Compound; Symmetry; System; Method; Volume [Å³ per atom]; experiment
Re3WO12; Pmm2, #25; -; r2SCAN+rVV10; 12.0; -
RhCoAs; P-62m, #189; -; PBEsol; 13.4; RhCoAs (Pnma): volume = 12.99 Å³/atom (diffraction)
low clinoenstatite MgSiO3; -; uniaxial strain ∥ [100]: +1.2%; PET-OMat-S (machine-learned potential); 10.8; unstrained MgSiO3 (P21/c): volume = 10.61 Å³/atom (diffraction)
PdNi6Cu2Sn3; P-3m1; at 3 GPa; PBE; 13.5; -
Bi3NiPt2Lu3; Imm2, #44; -; PBEsol; 22.8; -
AlScN2; P3m1, #156; at 12 GPa; PBE; 11.7; -
TiRuIrAl; P4mm; -; LDA; 13.5; -
PbSi3; R3m, #160; -; SCAN; 24.1; -
MoHfLi2O6; R3, #146; under biaxial strain of -0.8% in the (0001) plane; PET-OMat-S (machine-learned potential); 11.4; -
GaIn3Ag3Au; Amm2, #38; -; PET-OMat-S (machine-learned potential); 20.4; -
NiFeB2; Amm2, #38; uniaxial strain ∥ [010]: +1.2%; PET-OMat-S (machine-learned potential); 8.0; -
Ru3Mo2; P-3m1, #164; -; PBEsol; 14.2; -